Computed values

[evGW0@r2SCAN] ordered SnSe₀.₅S₀.₅ in #6, 3 + 3 superlattice: calculated band gap = 0.64 eV
[PBEsol] Rb₂MnBr₂Cl₂ in #35, 2 + 2 superlattice (remark: not the ground state; doubtful): CBM effective mass = 1.18 m_0
[EV93] RuGe in Pm-3m: calculated band gap = 0.00 eV; vs experimental value: RuGe (B20 cubic, P213): band gap = 0.15 eV (ceramic, electrical resistivity)
[PBEsol+DMFT] VSe₂ in #164 (remark: not the ground state): largest persistent d-electron local moment in the paramagnet = 0.531 Bohr magnetons, highest instantaneous on-site magnetic moment of the d electrons = 1.914 Bohr magnetons, quasi-particle mass in units of the bare band mass = 1.525
[r2SCAN] Nb₂V₂Pt in #10, 1 + 1 superlattice: calculated band gap = 0.00 eV
[r2SCAN] PdPtB in #31, 1 + 1 superlattice: Debye temperature from elastic wave velocities = 276.1 K
[PET-OMAD-S (machine-learned potential)] Ba₃STeSe in #13, 2 + 2 superlattice: atomic volume = 36.2 Å³ per atom
[PET-MAD-S 1.6 (machine-learned potential)] CuInSeS in Pmm2, 3 + 3 superlattice: Hill shear modulus = 23.14 GPa, Hill-averaged Young's modulus = 61.94 GPa, ν_VRH = 0.338, longitudinal wave velocity of the polycrystalline aggregate = 4.240 km s⁻¹, vt (polycrystal) = 2.096 km s⁻¹, Debye temperature from elastic wave velocities = 247.0 K